Calculated properties

* zinc-blende ZnPo: HSE06 atomic volume 32 Å^3/atom; vs measured: volume = 31.39 Å³/atom (diffraction)
* tetragonal ScNi<sub>2</sub>Si<sub>2</sub> (I4/mmm, #139): r2SCAN atomic volume 14 Å^3/atom
* Ce2Co15Ga2 (R-3m): r2SCAN atomic volume 13 Å^3/atom
* TlNiS (P21/c): r2SCAN atomic volume 21 Å^3/atom
* tetragonal MgZn<sub>3</sub>Te<sub>4</sub> (I-42m, #121): r2SCAN+rVV10 atomic volume 29 Å^3/atom
* delafossite CuGaO2 (R-3m): HSE06 atomic volume 11 Å^3/atom; vs measured: volume = 11.32 Å³/atom (diffraction)
* hexagonal rhodium monoboride (RhB) (P6<sub>3</sub>/mmc, #194): r2SCAN atomic volume 10 Å^3/atom
* Sc2BiTe (P63/mmc), no spin: r2SCAN+rVV10 atomic volume 26 Å^3/atom